Compound, Space group, Case, measured, Functional, Remark, Result
PtPdNi₅, "Imm2, #44", -, -, PET-OMat-S (machine-learned potential), without LO-TO splitting, highest Γ-point phonon frequency 257 cm⁻¹
IrAsF6, R-3, -, -, SevenNet-0 (machine-learned potential), -, G_VRH 19.96 GPa; E_VRH 48.86 GPa; elastic constant C11 47.03 GPa; elastic constant C12 4.12 GPa; elastic constant C13 32.28 GPa; elastic constant C33 79.55 GPa
ordered MnVSe₁.₅S₁.₅, "Pm, #6", -, -, MACE-MPA-0 (machine-learned potential), -, ΔE_f -0.69 eV per atom
Hf2TiS4Se2, P3m1, -, -, r²SCANh, -, calculated minimum vertical band gap 0.801 eV
V₃W, "Immm, #71", -, -, PET-OMat-S (machine-learned potential), -, atomic volume 14.1 Å3/atom
Zr₃ReAl₃Si₂, "P6̄2m, #189", +3% uniaxial strain along [0001], -, M06-SX, -, density of electronic states g(E) within roughly 0.2 eV on either side of the Fermi level 0.361 states/eV per atom
BaZrAs₂, "P6₃/mmc, #194", -, -, vdW-DF2, -, atomic volume 29.2 Å3/atom
D024 TiPt₃, "P6₃/mmc, #194", +1% biaxial strain in the (0001) plane, unstrained TiPt3 (P-3m1): volume = 14.61 Å³/atom (diffraction), PET-OMAD-S (machine-learned potential), -, atomic volume 15.0 Å3/atom
InB3N2P2, Pmm2, +1.5% biaxial strain in the (010) plane, -, rev-vdW-DF2, -, ΔE vs. the undeformed cell 10.41 meV/atom; direction-averaged in-plane stress σ_ip (positive for tension) 7.733 GPa
TaNb₂Si₆, "I2₁2₁2₁, #24", I212121 order with 33% unlike pairs, -, PBEsol+DMFT, -, largest local d moment surviving at long times in the paramagnet 0.062 Bohr magnetons; largest equal-time local magnetic moment of any d shell 1.711 Bohr magnetons; effective mass enhancement 1.044
ZnIn₂SnSb₄, "Pmm2, #25", -, -, HSE, doubtful: it includes the strain energy of another functional's geometry, energy per atom referenced to the I4̄2m atomic arrangement 20.82 meV/atom
LaNi4Al2, I4/mmm, -, -, GGA-PBEsol, -, atomic volume 14.2 Å3/atom